Simulation summary

Task: estimate the LDA (VWN) result for In2O2ClBr (space group Pmm2).
Answer: calculated band gap 1.86 eV

Task: estimate the GGA-PBE result for ordered CsAuI1.5Cl1.5 (space group Fmm2) (uniaxial strain ∥ [001]: -2.4%).
Answer: mean electron effective mass 0.27 electron masses

Task: estimate the SevenNet-l3i5 (machine-learned potential) result for Cu2Mg Laves phase (remark: without LO-TO splitting).
Answer: highest zone-center phonon frequency 317 cm⁻¹

Task: estimate the r²SCAN result for MnSbSe2I (space group C2/m) (no spin).
Answer: lattice constant a 13.34 Å, lattice constant b 3.843 Å, lattice constant c 9.380 Å, density 6.387 g/cm³ and mean distance to the nearest neighbour 2.547 Å
In the lab, MnSbSe2I (C2/m) shows a = 13.319, b = 4.036, c = 10.105 Å (153 K, X-ray diffraction, on the paper's own axes).

Q: What does GGA-PBE give for MgCNi3 (space group Pm-3m) (uniaxial strain ∥ [001]: +0.8%)?
A: The calculated band gap is 0.00 eV.
Experimentally, unstrained MgCNi3 (perovskite, Pm-3m) has a band gap of 0 eV (a metal, no gap).

Q: What does GGA-PBEsol give for Al2Cu3Co3 (space group Fmmm)?
A: The density of states within about 0.2 eV of the Fermi level is 0.891 states/eV per atom, the spin polarisation near the Fermi level is -67.40 % and the largest spin moment on one atom is 1.042 μB.

Task: estimate the rev-vdW-DF2 result for ZrWO5 (space group Pm) (-1% biaxial strain in the (001) plane).
Answer: mean electron effective mass 0.77 electron masses

Task: estimate the r²SCAN result for ordered Na0.8Li0.2F (space group I4/mmm) (under biaxial strain of +2% in the (001) plane, other dimensions fixed).
Answer: calculated band gap 7.09 eV

Q: What does PET-OMAD-S (machine-learned potential) give for PbSi3C4 (space group P3m1) (remark: without LO-TO splitting)?
A: The highest zone-center phonon frequency is 882 cm⁻¹.

Q: What does GGA-PBEsol give for Ag3LiO2 (space group Ibam) ((001) plane strained biaxially by +0.75%)?
A: The volume is 13.8 Å³ per atom.
As measured, unstrained Ag3LiO2 (Ibam) has a volume of 14.10 Å³/atom (diffraction).

Q: What does GGA-PBEsol give for ordered Al0.75Ga0.25P (space group Cm) (uniaxial strain ∥ [010]: +1.2%)?
A: The static dielectric constant is 11.2.

Q: What does mBJ give for ordered Sn0.25Si0.75O2 (space group C2)?
A: The calculated band gap is 5.77 eV.

Q: What does PET-OMAD-S (machine-learned potential) give for ordered In0.5Ga0.5Se0.5Te0.5 (space group P4/mmm)?
A: The volume is 25.0 Å³ per atom.

Q: What does GFN1-xTB (tight binding) give for 2H-SiC (space group P63mc) (-2.25% uniaxial strain along [11-20])?
A: The hole mass (harmonic mean over directions) is 1.060 m_e, the energy relative to the unstrained cell is 6.469 meV/atom and the uniaxial stress, positive in tension is -8.173 GPa.
When unstrained SiC (4H, P63mc) is measured, the hole mass is 1 m_e (300 K).

Q: What does PET-MAD-S 1.6 (machine-learned potential) give for PbGe3Si2N8 (space group Pm)?
A: The volume is 12.5 Å³ per atom.

Q: What does r²SCAN give for AlInZn2O5 (space group P63/mmc) ((0001) plane strained biaxially by +1%)?
A: The static dielectric constant is 9.7.

Q: What does revPBE give for TaLiNCl (space group P-6m2)?
A: The density of states within about 0.2 eV of the Fermi level is 0.524 states/eV per atom.

Q: What does GGA-PBE give for MoMnNi2 (space group P4/mmm) (remark: not the ground state; doubtful)?
A: The mean Fermi velocity is 3.132 10⁵ m/s.

Task: estimate the GGA-PBE result for RhNiAl2 (space group P4/mmm).
Answer: volume 12.9 Å³ per atom

Q: What does r²SCAN give for ordered In0.75Ga0.25Se (space group I-42m) (uniaxial strain ∥ [001]: -1.5%)?
A: The energy relative to the unstrained cell is 1.363 meV/atom and the uniaxial stress, positive in tension is -1.041 GPa.

Task: estimate the HSE result for YIn2ScN4 (space group P3m1) ((11-20) plane strained biaxially by +1.5%).
Answer: calculated band gap 1.74 eV

Q: What does SevenNet-0 (machine-learned potential) give for Co3Rb2S4 (space group Fmmm)?
A: The bulk modulus is 22 GPa.

Task: estimate the PW91 result for Bi2O2Se (bismuth oxyselenide) (space group I4/mmm) (uniaxial strain ∥ [001]: +1.5%).
Answer: calculated smallest direct gap 1.530 eV

Task: estimate the MACE-MPA-0 (machine-learned potential) result for ZnNaHBr2 (space group Pmmm) (at a pressure of 15 GPa).
Answer: volume 15.9 Å³ per atom

Q: What does LDA give for a freestanding sheet of CoCuSeTe (lattice fixed to that of FeCoSeTe)?
A: The density of states within about 0.2 eV of the Fermi level is 1.005 states/eV per atom, the spin polarisation near the Fermi level is -41.57 % and the largest spin moment on one atom is 1.471 μB.

Task: estimate the GGA-PBEsol result for IrNi (space group P4/mmm) (on the lattice of CoNi).
Answer: bulk modulus 669 GPa

Task: estimate the GGA-PBE result for AlZr3 (space group Pm-3m).
Answer: density of states within about 0.2 eV of the Fermi level 0.753 states/eV per atom, mean Fermi velocity 3.210 10⁵ m/s, Drude plasma energy (mean over directions) 3.632 eV and resistivity times mean free path, ρλ (mean over directions) 15.11 10⁻¹⁶ Ω m²

Task: estimate the r2SCAN+rVV10 result for AlB5N3P3 (space group Amm2).
Answer: volume 12.5 Å³ per atom

Q: What does r²SCAN give for fcc chromium dihydride (remark: not the ground state)?
A: The density of states within about 0.2 eV of the Fermi level is 0.257 states/eV per atom, the mean Fermi velocity is 5.018 10⁵ m/s, the spin polarisation near the Fermi level is 32.16 % and the largest spin moment on one atom is 2.284 μB.

Task: estimate the GGA-PBE result for TiZr2Pb3O9 (space group Cm) (uniaxial strain ∥ [001]: +1.5%).
Answer: lattice constant a 10.19 Å, lattice constant b 5.820 Å, lattice constant c 7.279 Å, density 7.666 g/cm³, mean distance to the nearest neighbour 2.073 Å and shortest distance from Zr to its first shell of neighbours 2.007 Å

Q: What does LAK give for TiBi2ScO6 (space group R3)?
A: The density of states within about 0.2 eV of the Fermi level is 0.210 states/eV per atom.

Q: What does LDA give for RuPdPtCo (space group Pmmm) (remark: doubtful: it includes the strain energy of another functional's geometry)?
A: The formation energy is 0.22 eV per atom.